{"formula": "Hf3N", "sg": "P63/mmc", "xc": "r2SCAN meta-GGA", "atomic volume [Å³/atom]": 17.2}
{"formula": "V2C", "sg": "P-3m1", "xc": "DFT (PBEsol)", "atomic volume [Å³/atom]": 10.6, "experiment": "V2C (Pbcn): volume 10.99 Å³/atom (diffraction)"}
{"formula": "Al2WO6", "sg": "P42/mnm", "xc": "r²SCAN+U", "atomic volume [Å³/atom]": 9.6}
{"formula": "O3-sodium cobalt oxide", "sg": "R-3m", "xc": "r²SCAN+rVV10", "atomic volume [Å³/atom]": 9.2}